Calculated properties

Crystal, Symmetry, System, Functional, Mean atomic volume [Å³/atom], measured
tin zinc selenide (SnZnSe₂), No. 122, -, optB86b-vdW, 25.3, -
Zr-Ni-Ag compound Zr₅Ni₂Ag, No. 115, -, GAM, 19.5, -
Ca4Ni4Al, C2/m, +0.75% biaxial strain in the (010) plane, r²SCAN, 20.6, -
PdGeS, Pca21, -, PET-MAD-S 1.6 (machine-learned potential), 17.3, -
K₃Ag₃SbAs, No. 160, at 3 GPa, r2SCAN+SOC, 26.6, -
magnesium tin cadmium telluride (MgSn₂CdTe₄), No. 10, -, PET-MAD-S 1.6 (machine-learned potential), 29.9, -
Si-III, -, +1.2% uniaxial deformation along [001], PBEsol, 18.1, unstrained Si (Ia-3): volume = 18.26 Å³/atom (diffraction)
HfPtSe4, C2/m, -, rev-vdW-DF2, 23.5, -